Calculated properties

In2AlNSb2 in I-4m2, -3% biaxial strain in the (001) plane
functional: GGA-PBEsol
average of the two in-plane principal stresses (tension taken as positive): -1.333 GPa

MgCuO2 in Amm2
functional: MACE-MPA-0 (machine-learned potential)
mean atomic volume: 11.1 Å3/atom

SnGe$_2$Si$_3$N$_8$ in Pm, monoclinic, +1% [001] uniaxial strain
functional: GGA-PBE
mean atomic volume: 12.3 Å3/atom

Ga$_5$Sb$_4$As in R3m, rhombohedral
functional: PET-OMat-S (machine-learned potential)
modulus of rigidity (Hill average): 29.38 GPa
Young's modulus (Voigt–Reuss–Hill average): 72.75 GPa
C11: 90.24 GPa
C12: 27.16 GPa
C13: 21.00 GPa
C33: 98.00 GPa

Mn$_2$FeTe$_3$ in R32, rhombohedral, biaxially strained by -2.25% in the (0001) plane
functional: GGA-PBEsol
density of electronic states g(E) within roughly 0.4 eV on either side of the Fermi level: 1.025 states/eV per atom
spin polarization P close to the Fermi level: -40.12 %
highest spin moment of any atom: 3.588 Bohr magnetons

Ba$_2$N in R$\bar{3}$m, rhombohedral
functional: DFT-LDA
mean atomic volume: 30.9 Å3/atom
measured: volume = 35.03 Å³/atom (293 K, diffraction)

WMoTiSi3 in Amm2
functional: r²SCAN
formation enthalpy: -0.28 eV per atom

Ta$_2$Nb$_3$MoC$_6$ in P3m1, trigonal, biaxially strained by -1% in the (11$\bar{2}$0) plane
functional: GGA-PBEsol
lattice parameter along the a axis: 3.115 Å
cell length c: 15.15 Å
density ρ: 10.47 g cm⁻³
mean NN distance: 2.185 Å
minimum first-shell distance around Ta: 2.180 Å
longest Ta bond length in the first coordination shell: 2.210 Å

V$_4$Al$_6$O$_{15}$ in P1, triclinic
functional: PBE+U
formation enthalpy: -2.91 eV per atom

4H-SiC
functional: r2SCAN+rVV10
remark: doubtful: it includes the strain energy of another functional's geometry
relative energy vs. the R$\bar{3}$m polymorph: -726.2 meV per atom

HfSnO$_4$ in Cmmm, orthorhombic
functional: DFT-LDA
calculated lowest direct bandgap: 2.421 eV

NbAlN$_2$ in P$\bar{3}$m1, trigonal, biaxially strained by -1.2% in the (0001) plane
functional: r²SCAN
remark: without LO-TO splitting
ω$_{max}$(Γ): 736 cm⁻¹

Ni in Fm$\bar{3}$m, cubic, biaxially strained by +1.5% in the (111) plane
functional: MEAM (force field)
mean atomic volume: 11.1 Å3/atom
measured: unstrained Ni (Fm-3m): volume = 10.94 Å³/atom (diffraction)

h-BN in P6$_3$/mmc, hexagonal, +0.8% [11$\bar{2}$0] uniaxial strain
functional: GGA-PBE
calculated lowest direct bandgap: 3.431 eV
measured: BN (hexagonal layered, P63/mmc): smallest direct gap = 6.36 eV (film, 300 K, photocurrent excitation spectroscopy)

MoSeTe in P$\bar{6}$m2, hexagonal
functional: r2SCAN+D3(BJ)
calculated lowest direct bandgap: 0.537 eV

YGe2SbTe5 in P3m1, at 1 GPa
functional: GLLB-SC
hole effective mass m$_h$* harmonically averaged over directions: 0.134 mₑ

CsRbSnF$_6$ in P3m1, trigonal, biaxially strained by +2% in the (10$\bar{1}$0) plane
functional: GW (G0W0 from PBE)
calculated lowest direct bandgap: 9.277 eV

Ta$_3$NbC$_4$ in Pmm2, orthorhombic
functional: GGA-PBEsol
calculated bandgap: 0.00 eV

MgZnCl$_4$ in C2/m, monoclinic
functional: CHGNet 0.3.0+D3(BJ) (machine-learned potential)
mean atomic volume: 21.7 Å3/atom

PdZnP$_4$ in Pc, monoclinic, -1% [001] uniaxial strain
functional: HSE06@PBE
calculated bandgap: 1.02 eV

Al2PAs in P3m1
functional: GGA-PBEsol
mean atomic volume: 21.6 Å3/atom

HgCr2S4 in Fd-3m, +1.5% uniaxial strain along [001], other dimensions held
functional: CHGNet 0.3.0 (machine-learned potential)
E(ε) − E(0): 1.252 meV per atom
uniaxial normal stress (compression negative): 1.388 GPa

Ba2BiTaO6 in P4/mmm
functional: SCAN
density of electronic states g(E) within roughly 0.2 eV on either side of the Fermi level: 0.101 states/eV per atom

Al$_4$Sb$_3$As in P$\bar{4}$3m, cubic
functional: MACE-MPA-0 (machine-learned potential)
wavenumber of the lowest-lying optical phonon at the Brillouin zone centre (negative if imaginary): 70.63 cm⁻¹

PbCdSe$_2$ in P$\bar{6}$m2, hexagonal
functional: r2SCAN+rVV10
density of electronic states g(E) within roughly 0.2 eV on either side of the Fermi level: 0.302 states/eV per atom

YSc3O6 in R3, +1.5% biaxial strain in the (11-20) plane
functional: GGA-PBE
E(ε) − E(0): 4.047 meV per atom
average of the two in-plane principal stresses (tension taken as positive): 3.590 GPa

In$_3$V$_3$N$_8$ in P$\bar{6}$, hexagonal
functional: GGA-PBE
mean atomic volume: 15.3 Å3/atom

In2SeS in P-6m2
functional: PBE+D3(BJ)
electron effective mass: 0.10 mₑ

AlScO3 in C2/m
functional: GGA-PBE
calculated lowest direct bandgap: 4.446 eV

V$_2$GeO in Cmmm, orthorhombic
functional: GGA-PBE
formation enthalpy: -0.73 eV per atom

Ni2TiO4 in Fd-3m
functional: r²SCAN
net spin moment: 0.57 μB per atom

InGaAlP3 in P3m1
functional: PET-OMAD-S+D3(BJ) (machine-learned potential)
mean atomic volume: 21.3 Å3/atom